First-principles data

FeNi2 (space group I4/mmm) by PBE -> a-axis length 2.515 Å, c-axis lattice parameter 10.59 Å, crystallographic density Dx 8.585 g/cm^3, average nearest-neighbor distance ⟨dNN⟩ 2.503 Å, shortest interatomic distance d_min 2.503 Å; vs measured: FeNi2 (awaruite, Pm-3m): density 8.1 g/cm³ (natural mineral, specific gravity, minor Co, S and SiO2)
InS (space group C2/m, no. 12) by PBE+D3(BJ) -> a-axis length 11.65 Å, cell length b 3.962 Å, c-axis lattice parameter 4.245 Å, crystallographic density Dx 5.332 g/cm^3, average nearest-neighbor distance ⟨dNN⟩ 2.549 Å, β angle of the conventional unit cell 111.0 deg; vs measured: InS (Pnnm): density 5.18 g/cm³
Al2C2TiW3 (space group P3m1, no. 156) by PBEsol -> a-axis length 2.988 Å, c-axis lattice parameter 13.54 Å
ScCuOS (space group Pmm2), Zn substituting for Cu, 12.5% Zn by PBE -> a-axis length 3.745 Å, cell length b 4.081 Å, c-axis lattice parameter 3.964 Å, avg. dopant–NN distance (4 neighbors) 2.167 Å, per-atom volume change ΔV/V0 0.534 %
ordered HfTa0.5Nb0.5C2 (space group C2/m, no. 12) by r²SCAN -> a-axis length 21.13 Å, cell length b 3.213 Å, c-axis lattice parameter 5.568 Å, β angle of the conventional unit cell 95.03 deg
Al4Hf2C5 (space group R-3m), N substituting for C (next to 6 Hf), 20% N by PBEsol -> a-axis length 3.291 Å, c-axis lattice parameter 40.48 Å, avg. dopant–NN distance (6 neighbors) 2.295 Å, per-atom volume change ΔV/V0 -1.565 %
LaYAl2O6 (space group R32), Si substituting for Al, 1 in 8 by PBE -> a-axis length 5.338 Å, c-axis lattice parameter 13.03 Å, avg. dopant–NN distance (6 neighbors) 1.816 Å, per-atom volume change ΔV/V0 -0.804 %
beta-N4Sn3 (space group P63/m, no. 176), S on the N site (site 1 of 2), 1 in 16 by PBEsol -> a-axis length 8.991 Å, c-axis lattice parameter 3.461 Å, avg. dopant–NN distance (3 neighbors) 2.479 Å, per-atom volume change ΔV/V0 4.421 %
β-BiI by PBE+D3(BJ) -> a-axis length 14.67 Å, cell length b 4.360 Å, c-axis lattice parameter 10.57 Å; vs measured: a = 14.251, b = 4.43, c = 19.976 Å (single crystal, 300 K, single-crystal X-ray diffraction, on the paper's own axes)
zinc-blende BP, Ge on the P site, 1 in 27 by PBE -> a-axis length 4.556 Å, avg. dopant–NN distance (4 neighbors) 2.059 Å, per-atom volume change ΔV/V0 0.613 %
PtSSe (space group P21/m, no. 11), P on the Se site, 12.5% P by PBE+D3(BJ) -> a-axis length 4.685 Å, cell length b 3.671 Å, c-axis lattice parameter 6.348 Å, avg. dopant–NN distance (3 neighbors) 2.398 Å, per-atom volume change ΔV/V0 -2.034 %
Fe2Ta (space group Fd-3m, no. 227), Nb on the Ta site, 1 in 8 by PBEsol -> a-axis length 6.705 Å, avg. dopant–NN distance (16 neighbors) 2.813 Å, per-atom volume change ΔV/V0 -0.100 %